Simulation summary

BaAl2B2O7 (R32, No. 155) | optB88-vdW | atomic volume: 15 A^3/atom
Bi2Sb2Se3Te3 (Cm, No. 8) | PBE | atomic volume: 33 A^3/atom
zinc-blende AlAs (F-43m, No. 216) | PET-OMat-S (machine-learned potential) | atomic volume: 24 A^3/atom [lab value: volume = 22.67 Å³/atom (diffraction)]
InGaSTe (C2) | PBE | atomic volume: 30 A^3/atom